First-principles data

Q: What does r2SCAN+U give for SrCu2O4 (P4/mnc, No. 128)?
A: The density is 4.74 g/cm³ and the energy above competing phases is 83 meV/atom.

Task: estimate the r2SCAN meta-GGA result for LaRuSiH (P4/nmm, No. 129).
Answer: density 6.55 g/cm³, cohesive energy 5.17 eV/atom and states at Fermi level 0.286 per eV per atom

Q: What does r2SCAN meta-GGA give for CuAlCr4Te8 (F-43m)?
A: The shear modulus is 29 GPa and the Young's modulus is 75 GPa.

Task: estimate the r2SCAN meta-GGA result for Sr3As4 (Fdd2, No. 43).
Answer: electronic permittivity by r2SCAN 9.70

Task: estimate the r2SCAN meta-GGA result for Cs2Bi6O3S6Cl2 (C2/m).
Answer: volume 25.5 Å³/atom

Task: estimate the r2SCAN meta-GGA result for TlAgSi2O6 (C2/c, No. 15).
Answer: magnetic moment 0.00 μB/atom

Task: estimate the r2SCAN+U+rVV10 result for CuGeO3 (I4_1/amd, No. 141).
Answer: magnetic moment 0.00 μB/atom

Task: estimate the r2SCAN+U result for VSbO5 (Cc).
Answer: magnetic moment 0.00 μB/atom

Q: What does RPBE give for LaNiIn(101) surface (Pnma, No. 62) (remark: on (101), with the saddle 0.17 eV below the gas)?
A: The barrier to splitting gaseous N2 in RPBE is 0.00 eV.

Q: What does r2SCAN+U+rVV10 give for CuTc2O8 (P-1, No. 2)?
A: The density is 4.11 g/cm³ and the energy above competing phases is -59 meV/atom.

Q: What does GGA-PBEsol give for MgZr2MoN4 (I-4m2, No. 119)?
A: The bulk modulus is 261 GPa.

Q: What does HSE06 hybrid DFT give for Cs4Ag2VAsTe8 (P-1, No. 2)?
A: The calculated band gap is 1.00 eV.

Q: What does r2SCAN+rVV10 give for Li4BeAl6SiO8N4 (Pmn2_1, No. 31)?
A: The shear modulus is 77 GPa and the Young's modulus is 193 GPa.

Q: What does r2SCAN meta-GGA give for Cu2MgGeO4 (Pc, No. 7)?
A: The formation energy is -1.49 eV/atom.

Q: What does r2SCAN meta-GGA give for CeNiGa (Pnma, No. 62)?
A: The bulk modulus is 68 GPa.

Task: estimate the r2SCAN meta-GGA result for Ni13Cu2Ge5 (P4/m).
Answer: magnetic moment 0.00 μB/atom

Q: What does r2SCAN+U give for BaLa2NiO5 (P4/nmm, No. 129)?
A: The density is 6.71 g/cm³ and the energy above competing phases is 50 meV/atom.

Q: What does DD-RSH-CAM with spin-orbit coupling give for CdZnO2 (Pna21)?
A: The calculated excess of the least direct gap over the band gap by DD-RSH-CAM is 0.00 eV.

Task: estimate the r2SCAN+U+rVV10 result for NiV2O6 (C2/m, No. 12).
Answer: bulk modulus 102 GPa

Q: What does r2SCAN meta-GGA give for BaPbAlSbO6 (F-43m, No. 216)?
A: The shear modulus is 98 GPa and the Young's modulus is 246 GPa.

Q: What does r2SCAN meta-GGA give for Pr2IrAg (P2_1/m, No. 11)?
A: The formation energy is -0.54 eV/atom.

Q: What does PBEsol ΔSCF, scaled to measurement give for CaScBO4 (Pnma, No. 62)?
A: The estimated energy of Ce³⁺'s lowest 4f-5d absorption is 3.48 eV.

Task: estimate the r2SCAN meta-GGA result for PdAu17Al36 (P4/mmm, No. 123).
Answer: bulk modulus 118 GPa

Q: What does r2SCAN meta-GGA give for SnGeI4 (P2/m, No. 10)?
A: The shear modulus is 6 GPa and the Young's modulus is 15 GPa.